Computed values

body-centered cubic germanium in Im3̄m
functional: r²SCAN
ρ_calc: 6.462 g/cm^3
avg. NN distance r_NN: 2.894 Å
length of lattice vector a: 3.342 Å
average of the 8 shortest interatomic distances from the Ge site: 2.894 Å
experimental value: Ge (fcc, Fd-3m): density 5.32 g/cm³ (293 K)

Ag3AsS4 in I-42m
functional: r²SCAN
atomic volume: 22.7 A^3/atom
experimental value: Ag3AsS4 (Pmn21): volume 22.33 Å³/atom (diffraction)

hexagonal VMoP₂ in P6̄m2
functional: LDA
remark: doubtful: it includes the strain energy of another functional's geometry
E − E(P63/mmc ordering): 39.11 meV/atom

MnFeNi4Ga2 in P4/mmm, +3% uniaxial strain along [001], other dimensions held
functional: HSE
remark: doubtful: it relaxed to a cell whose proportions differ from the given one's by over 8%
electronic density of states near the Fermi level (within about 0.2 eV): 0.222 states/eV per atom
degree of spin polarisation around E_F: 9.85 %
largest local magnetic moment (spin contribution): 4.141 μB
E(ε) − E(0): 6.909 meV/atom
tension-positive uniaxial stress: 5.755 GPa

tetragonal Mn₃FeAl₄ in P4/mmm
functional: LDA (VWN)
magnetic moment per atom: 0.75 Bohr magnetons per atom

Zr2Cu3AgSn4 in C222
functional: GGA-PBEsol
theoretical electronic band gap: 0.00 eV

orthorhombic RhAu₄ in Immm
functional: SevenNet-l3i5 (machine-learned potential)
lowest zone-center optical phonon frequency (negative if imaginary): 44.57 cm^-1

Sc6Bi2SbTe3 in C2/m
functional: HSE12s+SOC
theoretical electronic band gap: 0.00 eV

TaMnSe5 in P21/m
functional: GGA-PBEsol
remark: not the ground state; doubtful: it includes the strain energy of another functional's geometry
formation enthalpy: -0.56 eV/atom

rhombohedral ordered Hf₀.₂Ti₀.₈C in R3̄m, -1.5% uniaxial strain along [11-20]
functional: r²SCAN
unit-cell edge length c: 38.14 Å
ρ_calc: 6.770 g/cm^3
avg. NN distance r_NN: 2.179 Å
min. Ti–1NN distance: 2.171 Å
longest Ti–X distance (X = first-shell neighbor): 2.192 Å
mean transverse normal strain: 0.301 %

tetragonal Ga₅N₃As₂ in I4/mmm
functional: r²SCAN
formation enthalpy: 0.28 eV/atom

C2N4O4S3 in C2/c, at 1.5 GPa
functional: r2SCAN+D3(BJ)
length of lattice vector a: 13.25 Å
lattice constant b: 8.228 Å
unit-cell edge length c: 8.084 Å
ρ_calc: 2.245 g/cm^3
avg. NN distance r_NN: 1.378 Å
min. S–1NN distance: 1.558 Å
experimental value: C2N4O4S3 (C2/c): b = 8.436 Å (single crystal, 293 K, single-crystal X-ray diffraction, on the paper's own axes)

orthorhombic MoAs₂ (molybdenum diarsenide) in Cmc2₁, -2% biaxial strain in the (001) plane
functional: GGA-PBEsol
electronic density of states near the Fermi level (within about 0.2 eV): 0.196 states/eV per atom
E(ε) − E(0): 13.04 meV/atom
⟨σ_∥⟩ (tension positive): -6.285 GPa

rhombohedral YWN₃ in R3c
functional: r²SCAN
length of lattice vector a: 5.551 Å
unit-cell edge length c: 13.78 Å
ρ_calc: 8.527 g/cm^3
avg. NN distance r_NN: 1.977 Å

LiPS in P21/m
functional: rev-vdW-DF2
theoretical electronic band gap: 0.00 eV

tetragonal Cs₂ScI₅ in P4/mmm, +1.5% uniaxial strain along [001], other dimensions held
functional: optB86b-vdW
remark: doubtful
hole effective mass (harmonic mean over directions): 0.971 m_0

tetragonal Ir₄Zn₃Si in I4/mmm
functional: PET-MAD-S 1.6 (machine-learned potential)
lowest zone-center optical phonon frequency (negative if imaginary): 84.50 cm^-1

tetragonal CO₂ (carbon dioxide) in P4₂/mnm
functional: revTPSS
remark: doubtful
hole effective mass (harmonic mean over directions): 3.730 m_0

tetragonal Sc₂TiZnN in P4/mmm, -1.5% uniaxial strain along [001]
functional: vdW-DF-C09
electronic density of states near the Fermi level (within about 0.2 eV): 0.536 states/eV per atom

IrCo4Ni2 in R3m, -3% biaxial strain in the (0001) plane
functional: PET-OMat-S (machine-learned potential)
E(ε) − E(0): 33.60 meV/atom
⟨σ_∥⟩ (tension positive): -16.61 GPa

tetragonal Ti₃Cu₄ in I4/mmm
functional: GGA-PBEsol
electronic density of states near the Fermi level (within about 0.2 eV): 0.546 states/eV per atom
degree of spin polarisation around E_F: 2.76 %
largest local magnetic moment (spin contribution): 0.256 μB
experimental value: ordered moment 0.17 μB (single crystal, for Ti, 5 K, single-crystal neutron diffraction)

trigonal Cd₅BeS₃Se₃ in P3m1
functional: GGA-PBEsol
atomic volume: 24.7 A^3/atom

ilmenite-type zinc metatitanate, +2% biaxial strain in the (0001) plane
functional: mBJ
electron effective mass: 3.12 m_0

tetragonal Y₂PdMn₃Ga₄ in P4̄m2
functional: GGA-PBEsol
magnetic moment per atom: 0.93 Bohr magnetons per atom